Relaxed structures from a DFT study of Co on C's site in SiC (F-43m)

They can include metastable forms and reference structures, such as a clean host or a free molecule. Learned potentials proposed many of the starting structures, and made any amorphous part.

A periodic cell (C35CoSi36, charge -1), relaxed in r2SCAN with forces of up to 0.26 eV/Å left:
72
Lattice="0 -4.3567 8.7134 8.7134 0 4.3567 -4.3567 8.7134 0" pbc="T T T"
C -1.114 3.234 1.038
Si -0.082 1.876 1.879
Co 2.014 2.01 2.018
Si 2.263 -0.07 2.245
Si -2.171 4.321 2.157
Si 2.169 4.397 2.19
Si -0.007 6.497 2.17
C -1.11 1.043 3.246
C 1.075 -1.128 3.255
C 3.34 1.081 3.339
C 1.131 3.313 3.316
C -1.102 5.416 3.254
C 3.28 5.456 3.265
C 1.077 7.59 3.254
Si -0.005 -0.005 4.324
Si -2.162 2.166 4.336
Si 6.506 2.166 4.321
Si -0.008 4.305 4.322
Si 4.348 4.35 4.345
Si -2.185 6.501 4.346
Si 2.152 6.485 4.349
Si 4.368 -0.025 4.362
Si 8.5 0.075 4.432
Si 2.169 2.19 4.402
C 3.259 -1.113 5.431
C 1.072 1.075 5.436
C 5.45 1.065 5.444
C -1.111 3.254 5.444
C -3.285 5.424 5.434
C 1.063 5.415 5.433
C 5.439 5.424 5.441
C 3.284 3.265 5.458
C 3.195 7.536 5.457
Si -0.033 -2.197 6.505
Si 2.17 -0.015 6.51
Si 6.514 -0.042 6.536
Si -0.022 2.166 6.524
Si 4.364 2.164 6.525
Si -2.206 4.348 6.539
Si 2.165 4.346 6.525
Si -0.005 6.513 6.513
Si 4.337 6.505 6.521
C 1.066 -1.109 7.586
C 5.415 -1.109 7.619
C -1.107 1.085 7.619
C 3.259 1.077 7.602
C 5.448 3.249 7.614
C 1.071 3.253 7.612
C -1.097 5.429 7.586
C 3.254 5.425 7.62
C -3.31 3.332 7.691
Si 2.253 -2.118 8.646
Si 6.519 -2.191 8.696
Si -0.013 -0.031 8.705
Si 4.359 0.017 8.709
Si -2.205 2.18 8.716
Si 2.166 2.159 8.694
Si -0.034 4.343 8.697
Si 4.347 4.335 8.7
C 5.417 -3.292 9.765
C 7.607 -1.094 9.778
C 3.325 -1.021 9.795
C 1.079 1.069 9.781
C 5.445 1.114 9.805
C -1.085 3.227 9.793
C 3.254 3.245 9.784
Si 2.141 4.326 10.847
Si 4.393 -2.191 10.871
Si 6.525 0.004 10.878
Si 4.352 2.203 10.91
C 7.538 -3.27 11.889
C 5.429 -1.085 11.961

A periodic cell (C35CoSi36, charge -3), relaxed in DD-RSH-CAM with forces of up to 0.17 eV/Å left:
72
Lattice="0 -4.3567 8.7134 8.7134 0 4.3567 -4.3567 8.7134 0" pbc="T T T"
C -1.1 3.299 1.02
Co 0.76 1.402 1.419
Si 2.255 -0.006 2.202
Si -2.175 4.375 2.195
Si 0.017 6.523 2.169
Si -0.456 2.663 2.657
C 1.111 -1.119 3.283
C -1.092 1.022 3.294
C 3.345 1.071 3.306
C 1.185 3.29 3.292
C 3.286 5.436 3.26
C -1.074 5.473 3.265
C 1.112 7.607 3.259
Si 6.558 2.161 4.338
Si 0.028 -0.012 4.354
Si 4.4 -0.01 4.376
Si -2.162 2.199 4.37
Si 2.228 2.159 4.357
Si -0.019 4.365 4.376
Si 4.373 4.36 4.355
Si -2.153 6.527 4.369
Si 2.187 6.5 4.356
C 3.292 -1.094 5.448
C 1.11 1.093 5.43
C 3.293 3.264 5.442
C -3.252 5.431 5.448
C 1.102 5.441 5.45
C 5.447 5.453 5.441
C 3.246 7.579 5.431
C 5.486 1.085 5.453
C -1.075 3.261 5.489
Si 0.007 -2.19 6.525
Si 2.207 0.009 6.516
Si 6.565 -0.014 6.519
Si 0.016 2.174 6.536
Si 4.369 2.17 6.527
Si -2.166 4.357 6.549
Si 2.202 4.361 6.523
Si 0.014 6.524 6.529
Si 4.359 6.535 6.526
C 1.113 -1.077 7.587
C 5.458 -1.091 7.616
C -1.068 1.087 7.62
C 3.289 1.083 7.614
C -3.263 3.249 7.612
C 1.115 3.262 7.622
C 5.422 3.268 7.623
C -1.067 5.443 7.607
C 3.278 5.448 7.622
Si 2.233 -2.168 8.709
Si 6.55 -2.182 8.712
Si 0.028 0.002 8.693
Si 4.392 0.02 8.708
Si -2.164 2.172 8.713
Si 2.206 2.163 8.71
Si 0 4.36 8.704
Si 4.354 4.362 8.716
C 5.446 -3.275 9.78
C 3.328 -1.064 9.789
C 7.642 -1.092 9.8
C 1.115 1.073 9.797
C 5.463 1.096 9.805
C -1.057 3.243 9.787
C 3.276 3.257 9.797
Si 4.371 -2.188 10.879
Si 2.226 0 10.868
Si 6.558 0.01 10.882
Si 4.366 2.163 10.88
Si 2.174 4.352 10.857
C 7.593 -3.283 11.917
C 5.463 -1.092 11.972
Si 4.311 4.333 13.025

A periodic cell (C35CoSi36, charge +1), relaxed in DD-RSH-CAM with forces of up to 0.11 eV/Å left:
72
Lattice="0 -4.3567 8.7134 8.7134 0 4.3567 -4.3567 8.7134 0" pbc="T T T"
Si 0.019 0.023 0.022
C -1.163 3.295 1.069
Co 1.786 1.771 1.783
Si 2.242 -0.223 2.24
Si -0.214 2.234 2.234
Si -2.222 4.37 2.178
Si 0.024 6.488 2.177
C 1.068 -1.169 3.299
C -1.169 1.071 3.295
C 3.263 1.076 3.257
C 1.093 3.258 3.252
C -1.094 5.423 3.262
C 3.269 5.448 3.268
C 1.094 7.612 3.26
Si -0.016 -0.011 4.338
Si 4.351 -0.02 4.341
Si 6.504 2.176 4.348
Si -0.007 4.34 4.345
Si 4.345 4.345 4.348
Si 2.192 6.539 4.349
Si 2.167 2.165 4.376
Si -2.182 6.488 4.375
C 3.263 -1.103 5.426
C 1.07 1.083 5.417
C 5.426 1.077 5.431
C -1.098 3.245 5.433
C 3.262 3.256 5.436
C 1.113 5.437 5.413
C 5.419 5.443 5.436
C -3.279 5.416 5.45
C 3.287 7.651 5.462
Si -0.013 -2.181 6.503
Si 2.175 0.012 6.49
Si 6.5 -0.008 6.534
Si -0.013 2.163 6.527
Si 4.346 2.169 6.527
Si -2.175 4.337 6.517
Si 2.171 4.341 6.525
Si 0.021 6.525 6.49
Si 4.337 6.509 6.537
C 1.071 -1.066 7.547
C 5.427 -1.108 7.613
C -1.098 1.064 7.608
C 3.255 1.078 7.608
C 1.08 3.25 7.611
C 5.424 3.26 7.62
C -1.051 5.42 7.553
C 3.247 5.427 7.616
C -3.251 3.286 7.656
Si 2.239 -2.127 8.497
Si 6.523 -2.192 8.696
Si -0.005 -0.019 8.701
Si 4.34 -0.008 8.699
Si -2.177 2.142 8.706
Si 2.174 2.169 8.702
Si 6.487 2.173 8.732
Si -0.003 4.338 8.707
Si 4.339 4.344 8.709
C 5.448 -3.29 9.796
C 3.263 -1.105 9.797
C 7.603 -1.102 9.782
C 1.095 1.061 9.784
C 5.411 1.085 9.822
C -1.053 3.184 9.785
C 3.26 3.257 9.805
Si 4.386 -2.2 10.873
Si 2.179 0.023 10.877
Si 6.523 -0.013 10.88
Si 4.347 2.183 10.904
Si 2.187 4.343 10.896
C 7.643 -3.254 12.001
C 5.431 -1.1 11.967
